First-principles data

With MACE-MPA-0+D3(BJ) (machine-learned potential), we obtain for cubic BaCaO6Zr2 (space group Fm-3m) a formation enthalpy of -3.38 eV per atom. With GGA-PBEsol, we obtain for Ti$_2$LaKO$_6$ (space group I$\bar{4}$2m) (remark: doubtful) a m$_h$* (harmonic average over directions) of 1.169 mₑ. Calculations on VZr$_6$Te$_2$ (space group P$\bar{6}$2m) with r²SCAN yield a formation enthalpy of -0.50 eV per atom. With GGA-PBEsol, we obtain for Pt2Si (space group I4/mmm) a cell parameter a of 3.928 angstrom, a c-axis length of 5.951 angstrom, a mass density of 15.13 g/cm^3, an avg. NN distance r$_{NN}$ of 2.464 angstrom and a shortest interatomic distance d$_{min}$ of 2.464 angstrom. Experiment gives it a = 3.93, c = 5.91 Å (tetragonal) and a density of 16.268 g/cm³ (X-ray). With PET-OMAD-S (machine-learned potential), we obtain for NbTa$_2$C$_3$ (space group I4/mmm) an elastic tensor component C$_{44}$ of 111.0 GPa. Calculations on CoMn (space group P4/mmm) with GGA-PBEsol yield a net spin moment of 0.37 μB per atom. With GGA-PBE, we obtain for Zr substituting for La (15-fold site) in LaSi (space group Cmcm) (6.25% Zr) a N(E) within ~0.4 eV of E$_F$ of 0.697 states/eV per atom. With r²SCAN, we obtain for a neutral Zn vacancy (site 4 of 7) in Zn$_7$S$_4$Se$_2$Te (space group R3m) (42-atom cell) a theoretical max. energy gap near E$_F$ of 0.860 eV and a theoretical HOMO-LUMO gap of 0.000 eV. With GW (G₀W₀@PBE), we obtain for SnTiSrBaO$_6$ (space group F$\bar{4}$3m) a theoretical band gap of 4.97 eV. With GGA-PBEsol, we obtain for Al$_2$Ga$_4$Sb$_3$N$_3$ (space group Pm) a V/N of 18.7 Å3/atom. Calculations on the wurtzite indium(III) antimonide(10$\bar{1}$0) surface (4.0 Å film) with GGA-PBEsol yield a conduction band minimum below the vacuum level of 3.73 eV. Experimentally, InSb (phase not stated) has an electron affinity of 4.59 eV (77 K). With HSE03, we obtain for the ordered MgCl$_{1.5}$Br$_{0.5}$(11$\bar{2}$0) surface (space group P$\bar{6}$m2) (10.8 Å film) a theoretical direct band gap of 4.024 eV. Calculations on 4H-carborundum with PET-OMat-S (machine-learned potential) yield a V/N of 10.5 Å3/atom. In experiments on SiC (27-layer polytype, R3m), the volume is 10.34 Å³/atom (diffraction). With GGA-PBEsol, we obtain for La$_2$Li$_2$Si$_3$ (space group Cmcm) a V/N of 20.3 Å3/atom. With GGA-PBE, we obtain for the (100) surface of Nb2CN (space group Imm2) (7.5 Å film) a N(E) within ~0.2 eV of E$_F$ of 0.721 states/eV per atom. Calculations on the (10-10) surface of wurtzite InN (space group P63mc) (9.2 Å film) with GGA-PBE yield a conduction band minimum below the vacuum level of 4.53 eV. When InN (P63mc) is measured, the electron affinity is 5.8 eV (approximate). With SevenNet-0 (machine-learned potential), we obtain for the W$_2$VSi$_6$(001) surface (space group Fmmm) (6.8 Å film) a specific surface energy of 1.47 J m⁻². Calculations on a neutral Y vacancy in yttrium mononitride (YN) (space group P6$_3$/mmc) (48-atom cell, N-rich) with LDA (remark: doubtful: it includes the strain energy of another functional's geometry) yield an energy of formation of 5.35 eV. With GGA-PBE, we obtain for orthorhombic ruthenium diboride a N(E) within ~0.4 eV of E$_F$ of 0.240 states/eV per atom. Calculations on Sn$_3$Ge$_2$Si (space group P3m1) with r²SCAN (remark: doubtful: it includes the strain energy of another functional's geometry) yield a formation enthalpy of 0.07 eV per atom. Calculations on the WNbSi$_4$(100) surface (space group C2/m) (4.0 Å film) with GGA-PBE yield an avg. NN distance r$_{NN}$ of 2.534 angstrom, a slab thickness between the outermost nuclei of 2.491 angstrom and a shortest interatomic distance d$_{min}$ of 2.491 angstrom. Calculations on Al substituting for Si (7-fold site) in TiNiSi4 (space group R-3m) (1 in 16) with AM05 yield a N(E) within ~0.4 eV of E$_F$ of 0.310 states/eV per atom. Calculations on a slab cut parallel to the (110) plane of indium(III) phosphide (InP) (about 12 Å thick) with LDA yield a cell parameter a of 4.117 angstrom, a b lattice parameter of 5.823 angstrom, an avg. NN distance r$_{NN}$ of 2.505 angstrom and a vertical height h between the lowest and highest atoms of 10.80 angstrom. Calculations on the (001) surface of TaNb2CN2 (space group Immm) (9.4 Å film) with GGA-PBEsol yield a N(E) within ~0.2 eV of E$_F$ of 0.552 states/eV per atom. With GGA-PBEsol, we obtain for ordered GaAs$_{0.25}$Sb$_{0.75}$ (space group R3m) a cell parameter a of 4.248 angstrom and a c-axis length of 41.60 angstrom. With GGA-PBEsol, we obtain for a neutral O vacancy (5-fold site) in post-perovskite calcium iridate (30-atom cell) (remark: doubtful) a total spin moment per cell of 0.000 Bohr magnetons and a maximum site-projected spin moment of 0.000 Bohr magnetons. Calculations on the (010) surface of CdZn3O4 (space group Cm) (8.3 Å film) with GGA-PBEsol yield an avg. NN distance r$_{NN}$ of 1.953 angstrom, a slab thickness between the outermost nuclei of 7.024 angstrom and a shortest interatomic distance d$_{min}$ of 1.863 angstrom. Calculations on the (001) surface of HfNbO4 (space group P21/c) (5.3 Å film) with LDA yield a vacuum work function of 4.70 eV. With r²SCAN+rVV10, we obtain for Pt$_2$STe$_2$Se (space group P3m1) a N(E) within ~0.4 eV of E$_F$ of 0.246 states/eV per atom. Calculations on LiTi (space group P4/nmm) with GGA-PBEsol yield a cell parameter a of 2.788 angstrom, a c-axis length of 9.268 angstrom, a mass density of 2.527 g/cm^3, an avg. NN distance r$_{NN}$ of 2.754 angstrom and a mean nearest-neighbour (NN) distance of titanium for a coordination number of 12 of 2.888 angstrom. With GGA-PBE, we obtain for a Zn substitutional on Li in SnLiSc (space group F$\bar{4}$3m) (1 in 8) a N(E) within ~0.4 eV of E$_F$ of 0.269 states/eV per atom. With GGA-PBEsol, we obtain for the FeCo(10$\bar{1}$0) surface (space group R$\bar{3}$m) (5.0 Å film) a maximum site-projected spin moment of 2.827 Bohr magnetons.